DFT results

GFN1-xTB (tight binding) run on lead magnesium selenide Pb3MgSe4 in P4/mmm, No. 123 finished: bulk modulus K = 82 GPa
DFT (PBEsol) run on ordered AlW0.5Mo0.5 in P4mm, No. 99 finished: electronic density of states near the Fermi level (within about 0.2 eV) = 0.473 states/eV per atom, ⟨vF⟩ = 4.557 10⁵ m/s, G_Hill = 110.9 GPa, Young's modulus E in the Hill approximation = 277.6 GPa, single-crystal elastic constant C11 = 307.7 GPa, single-crystal elastic constant C12 = 120.5 GPa
HISS run on Be2SnGeBi2As2 in C2, No. 5 (remark: doubtful) finished: theoretical Eg = 0.49 eV
hybrid DFT (HSE06) run on Sr4PbSe5 in I4/m, on the lattice of Sr4PbS5 finished: theoretical Eg^dir = 2.683 eV
SCAN run on SrCaC4N4S4 in C2, No. 5 (remark: doubtful: it includes the strain energy of another functional's geometry) finished: ΔEf = -0.59 eV/atom
MS-PBEl run on Ta in Im-3m, +2.4% uniaxial strain along [111] finished: electronic density of states near the Fermi level (within about 0.2 eV) = 1.357 states/eV per atom, ⟨vF⟩ = 5.950 10⁵ m/s, unscreened plasma energy averaged over polarisation directions = 9.067 eV, bare in-plane plasma frequency ωp,ab = 9.062 eV, Drude ħω_p (c-axis component) = 9.076 eV, ρ0λ averaged over transport directions = 4.139 10⁻¹⁶ Ω m²; vs observed: unstrained Ta (Im-3m): plasma energy 7.2 eV (295 K, Drude fit), plasma energy 6.2 eV
r²SCAN+rVV10 run on InSbGeS4 in R3m, No. 160 finished: me* = 0.44 m_0
DFT (PBEsol) run on intermetallic VPd2Cu in P4/mmm, No. 123 (remark: doubtful) finished: total EPC strength λ = 0.520
DFT (r2SCAN) run on HfGaAl in P-6m2 finished: bulk resistivity × MFP, basal plane = 19.17 10⁻¹⁶ Ω m², ρ0 × λ (∥ c) = 7.450 10⁻¹⁶ Ω m²
DFT (r2SCAN) run on intermetallic Y2Ir2Ag in Immm, No. 71 finished: total EPC strength λ = 0.435, electronic mean free path ℓ at 300 K = 6.708 nm
r²SCAN+D3(BJ)-ATM run on HfH2SeS in C2/m finished: harmonic mean of the directional hole effective masses = 0.311 m_0, formation energy referenced to the C2/m phases of HfH2Se2 and HfH2S2 = 0.988 meV/atom
PET-MAD-S 1.6 (machine-learned potential) run on rhombohedral perovskite LaAlO3 finished: average κL at 300 K = 11.93 W m-1 K-1, κL perpendicular to c at 300 K = 11.24 W m-1 K-1, c-axis κ_lat at 300 K = 13.30 W m-1 K-1, isotropic average of the lattice thermal conductivity tensor at 300 K in the absence of isotopic disorder = 11.94 W m-1 K-1; vs observed: thermal conductivity 0.32 W/(cm K), or 32 W/(m K) (single crystal, substrate at superconducting YBCO bolometer operating temperature), thermal conductivity 9 W/(m K) (295 K)
PET-OMat-S (machine-learned potential) run on intermetallic ZrPt2 in I4/mmm, No. 139 finished: average volume per atom = 17.7 Å³/atom
MS0 run on RbLiI2O6 in Pm, No. 6 finished: theoretical Eg^dir = 3.483 eV
DFT (PBEsol) run on LaAlSe2 in P21/m finished: bulk modulus K = 63 GPa
BEEF-vdW run on ordered ScGa0.5Al0.5 in Pmma, No. 51 finished: ΔEf = -0.51 eV/atom